First-principles data

G0W0 from r²SCAN gives dolomite calcium magnesium carbonate (start: r²SCAN) a lowest direct Eg^QP (G0W0 from r2SCAN) of 9.65 eV and an Eg,dir − Eg (G0W0 on r2SCAN) of 0.57 eV.
GGA-PBEsol gives YNiSi (Pnma) a net spin moment of 0.0 μ_B/atom.
r²SCAN gives YTh2As3 (I4/mmm) a volume per atom of 26 Å3/atom.
r²SCAN predicts that CuAlSnS4 (Cmcm) has a bulk modulus of 80 GPa.
HSE gives cubic Rb2LiInF6 (No. 225) a net spin moment of 0.0 μ_B/atom.
r²SCAN+rVV10 predicts that monoclinic Ba2GeP2 (No. 14) has a formation energy from the elements of -1.1 eV atom⁻¹.
vdW-DF-cx predicts that monoclinic SbAsP2Se6 (No. 8) (NM calculation) has a formation energy from the elements of -0.1 eV atom⁻¹.
r²SCAN predicts that tetragonal GdGaAl3 (No. 107) has a ρ_calc of 5.25 g/cm^3, an energy relative to competing phases of 40 meV/atom, an energy of cohesion of 3.89 eV atom⁻¹ and a N(EF) of 0.43 per eV per atom.
r²SCAN predicts that Be3CrN4 (Pmn21) has a ρ_calc of 3.42 g/cm^3, an energy relative to competing phases of 133 meV/atom and an energy of cohesion of 5.10 eV atom⁻¹.
r²SCAN gives TiZn3Ga2 (P4/nmm) a ρ_calc of 7.19 g/cm^3, an energy of cohesion of 2.71 eV atom⁻¹ and a N(EF) of 0.30 per eV per atom.
r²SCAN gives cubic GdCo2 (No. 227) a ρ_calc of 9.75 g/cm^3, an energy of cohesion of 4.57 eV atom⁻¹ and a N(EF) of 1.01 per eV per atom. As measured, GdCo2 (Fd-3m) has a density of 9.6 g/cm³.
GGA-PBE gives trigonal cesium antimony chloride (No. 150) a volume per atom of 36 Å3/atom. In the lab, it shows a volume of 33.68 Å³/atom (diffraction).
HSE predicts that monoclinic LiBi2GaO4F2 (No. 13) has a calculated VBM–CBM gap of 4.3 eV.
r²SCAN+U, with Eu²⁺ and U = 5 eV gives EuB2OF6 (P1) a r2SCAN+U energy of the lowest unoccupied 4f state of 13.5 eV and a highest filled 4f level in r2SCAN+U of 2.5 eV.
r²SCAN predicts that monoclinic MnPtO2 (No. 12) has a ρ_calc of 10.19 g/cm^3, an energy of cohesion of 5.05 eV atom⁻¹ and a N(EF) of 0.125 per eV per atom.
r²SCAN gives RuPSe (P21/c) a high-frequency dielectric constant ε∞ (r2SCAN) of 15.78.